Calculated properties

WOI3 in P42/mnm by r2SCAN+rVV10 => average volume per atom 30.1 Å³/atom
Ba$_2$Pb in Pnma by GGA-PBE => average volume per atom 45.9 Å³/atom
LuScFe$_3$Co in P6$_3$mc by r2SCAN meta-GGA => volumetric mass density 8.20 g/cm3, formation energy with respect to competing phases 25 meV/atom, cohesive energy (E$_{coh}$) 4.69 eV per atom, density of states at the Fermi level 0.31 per eV per atom
vacancy-ordered double perovskite Cs$_2$PtBr$_6$ by r2SCAN+rVV10 => net magnetic moment μ 0.00 Bohr magnetons per atom
SrCeN$_2$ in Pmmm by r2SCAN meta-GGA => net magnetic moment μ 0.00 Bohr magnetons per atom
ZnNi$_3$O$_6$ in R3 by r2SCAN+U => maximum local magnetic moment 1.59 Bohr magnetons, μ$_{0M}$ 0.25 T, ferromagnetic stabilization energy relative to the lowest competing magnetic order 10.2 meV per magnetic atom
SrTa$_2$O$_6$ in P$\bar{3}$1m by HSE06 hybrid DFT => ΔH$_f$ -3.11 eV per atom
CsMnTe$_2$ in I$\bar{4}$m2 by HSE06 hybrid DFT => maximum local magnetic moment 4.45 Bohr magnetons, μ$_{0M}$ 0.30 T, ferromagnetic stabilization energy relative to the lowest competing magnetic order 9 meV per magnetic atom
MnFeO$_2$ in C2/m by r2SCAN+U => volumetric mass density 5.61 g/cm3, formation energy with respect to competing phases 28 meV/atom
Co$_3$PtO$_6$ in R3 by r2SCAN+U => average volume per atom 9.9 Å³/atom
ordered FeSe$_{0.5}$S$_{1.5}$ in R$\bar{3}$ by r2SCAN meta-GGA => average volume per atom 13.9 Å³/atom
NiNb$_3$N$_2$ in P$\bar{6}$m2 by r2SCAN meta-GGA => volumetric mass density 8.23 g/cm3, formation energy with respect to competing phases 291 meV/atom, cohesive energy (E$_{coh}$) 6.30 eV per atom, density of states at the Fermi level 0.83 per eV per atom
PbBiO2I in Pnma by r2SCAN+rVV10 => ΔH$_f$ -1.26 eV per atom
Cs$_2$CaMgF$_6$ in Fm$\bar{3}$m by HSE06 hybrid DFT => calculated minimum direct band gap 9.38 eV, volumetric mass density 4.44 g/cm3, formation energy with respect to competing phases 19 meV/atom
Fe$_5$Co$_3$P$_4$ in Pm by r2SCAN meta-GGA => average volume per atom 10.9 Å³/atom
MgPd$_2$Ag in I4/mmm by r2SCAN meta-GGA => bulk modulus 124 GPa
Pt$_2$Sn$_4$Bi$_3$ in R$\bar{3}$m by r2SCAN meta-GGA => ΔH$_f$ -0.22 eV per atom
Cu$_4$ScCl$_7$ in F$\bar{4}$3m, non-spin-polarized by r2SCAN+U => calculated E$_g$ 1.61 eV
Dy$_3$Cu$_4$Ge$_4$ in Immm by GGA-PBE => bulk modulus 99 GPa
Ca$_2$CoNi$_3$ in R$\bar{3}$m by GGA-PBE => maximum local magnetic moment 1.39 Bohr magnetons, μ$_{0M}$ 0.25 T, modulus of the electron spin polarization P(E$_F$) 40 %, ferromagnetic stabilization energy relative to the lowest competing magnetic order 22 meV per magnetic atom
VBr$_4$ in P$\bar{4}$3m by r2SCAN+U => calculated minimum direct band gap 0.75 eV
CaCdBi$_2$ in I4/mmm by r2SCAN meta-GGA => net magnetic moment μ 0.00 Bohr magnetons per atom
YMnGe in Pnma by r2SCAN meta-GGA => average volume per atom 20.0 Å³/atom [lab value: volume = 19.69 Å³/atom (diffraction)]
Y6Co2Ga in Immm by r2SCAN meta-GGA => ΔH$_f$ -0.22 eV per atom